Simulation summary

| compound | symmetry | system | method | remark | result | expt. |
|---|---|---|---|---|---|---|
| In4GaAlN6 | P3m1 | - | PET-OMAD-S (machine-learned potential) | - | shear modulus (Hill average) 59.36 GPa; Young's modulus (Hill average) 156.7 GPa; elastic constant C11 224.5 GPa; elastic constant C12 104.0 GPa; elastic constant C13 95.14 GPa; elastic constant C33 267.4 GPa | - |
| Rb2IBr | P4/mmm | - | DFT (PBE) | - | formation energy -1.7 eV per atom | - |
| In3O4Br | P4/mmm | at 8 GPa | DFT (PBEsol) | - | volume 14 Å³ per atom | - |
| Sr2BiNbO6 | P4/mmm | - | DFT (PBEsol) | - | density of states within about 0.2 eV of the Fermi level 0.129 states/eV per atom | - |
| PdNi | P-6m2 | spins alternating (0001) planes | DFT (PBE) | - | lattice constant a 2.686 Å; lattice constant c 4.294 Å; density 10.22 g/cm³; mean distance to the nearest neighbour 2.648 Å | - |
| Sr3Nb2SnO9 | P4/mmm | - | MACE-MPA-0 (machine-learned potential) | without LO-TO splitting | highest zone-center phonon 621 cm⁻¹ | - |
| NiO | F-43m | - | DFT-LDA | - | bulk modulus 189 GPa | NiO (bunsenite, Fm-3m): bulk modulus = 205 GPa (single crystal, 298 K, adiabatic) |
| In2GaAs3 | I-4m2 | +2.4% biaxial strain in the (001) plane | WC | - | calculated band gap 0.0 eV | - |
| TiSi | Cmmm | +1.2% biaxial strain in the (100) plane | DFT (PBE) | - | volume 15 Å³ per atom | - |
| TiZnGa2 | P4/mmm | - | DFT (PBE) | - | density of states within about 0.2 eV of the Fermi level 0.304 states/eV per atom; mean Fermi velocity 6.374 10⁵ m/s | - |
| C15b ZrNi5 | - | -1.6% biaxial strain in the (111) plane | DFT (PBE) | - | calculated band gap 0.0 eV | unstrained ZrNi5 (AuBe5 type, F-43m): band gap = 0 eV (a metal, no gap) |
| Ge7Si9 | Pm | -1.2% biaxial strain in the (010) plane | Tersoff (force field) | - | energy relative to the unstrained cell 3.693 meV/atom; mean in-plane stress, positive in tension -2.389 GPa | - |
| ScIn2AlO6 | Cm | - | DFT (PBE) | - | formation energy -2.3 eV per atom | - |
| fluorite-type LuH2 | Fm-3m | - | r2SCAN meta-GGA | - | volume 10 Å³ per atom | volume = 10.62 Å³/atom (diffraction) |
| SnSiO4 | Pmn21 | on the lattice of GeSiO4 | DFT (PBE) | - | calculated smallest direct gap 3.314 eV | - |
| Al8Te3Se3S2 | Pm | - | PBE0@PBE | - | calculated smallest direct gap 2.242 eV | - |
| Fe2Pt2PdNi | Cm | +3.6% uniaxial strain along [100] | DFT (PBE) | - | density of states within about 0.2 eV of the Fermi level 0.846 states/eV per atom; spin polarisation near the Fermi level -51.85 %; largest spin moment on one atom 2.994 μB | - |
| ZrTi3Si4 | Pmm2 | at 10 GPa | DFT (PBE) | - | lattice constant a 3.642 Å; lattice constant b 7.581 Å; lattice constant c 4.183 Å; density 4.991 g/cm³; mean distance to the nearest neighbour 2.606 Å; shortest distance from Si to its first shell of neighbours 2.574 Å | - |
| B5N2As3 | Imm2 | - | DFT (PBE) | - | longest distance from B to its first shell of neighbours 1.778 Å | - |
| rutile MoO2 | - | - | DFT (PBEsol) | - | volume 11 Å³ per atom | volume = 11.02 Å³/atom (diffraction) |
| Rb2LuAgI6 | Fm-3m | - | DFT (PBEsol) | - | hole mass (harmonic mean over directions) 0.467 m_e | - |
| Cd2Zn3S5 | R3m | - | DFT-LDA | - | calculated smallest direct gap 1.248 eV | - |
| RbC8 | P6/mmm | +2% uniaxial strain along [0001] | DFT (PBE) | - | volume 14 Å³ per atom | - |
| NbVN2 | Pmma | +1.5% biaxial strain in the (010) plane, other dimensions held | rev-vdW-DF2 | - | density of states within about 0.2 eV of the Fermi level 0.313 states/eV per atom | - |
| Li2HgSiTe4 | I-42m | - | DFT (PBEsol) | doubtful | hole mass (harmonic mean over directions) 0.298 m_e | - |
| HfZr2Ti3N6 | P3m1 | - | SevenNet-0 (machine-learned potential) | without LO-TO splitting | highest zone-center phonon 553 cm⁻¹ | - |
| GaAlO3 | R3m | -0.8% biaxial strain in the (11-20) plane | HSE06@PBE | - | calculated band gap 4.7 eV | GaAlO3 (alloy, R-3c): band gap = 6.45 eV (film, XPS energy-loss onset) |
| TiO2 | P42/nmc | - | PET-OMAD-S+D3(BJ) (machine-learned potential) | - | volume 9 Å³ per atom | TiO2 (P42/mnm): volume = 10.40 Å³/atom (diffraction) |
| MgCdZn2O4 | Pm | -0.8% biaxial strain in the (001) plane | DFT (PBE) | - | lattice constant a 5.384 Å; lattice constant b 3.335 Å; lattice constant c 5.931 Å; density 5.168 g/cm³; mean distance to the nearest neighbour 2.015 Å; shortest distance from Zn to its first shell of neighbours 1.961 Å | - |
| Cu3Co3O8 | R-3m | - | DFT (PBE) | - | calculated band gap 0.0 eV | - |
| tetragonal SrHfO3 | I4/mcm | +1.5% uniaxial strain along [100] | DFT (PBE) | - | energy relative to the unstrained cell 1.916 meV/atom; uniaxial stress, positive in tension 3.135 GPa | - |
| La5YO9 | R3 | - | MACE-MPA-0 (machine-learned potential) | - | volume 16 Å³ per atom | - |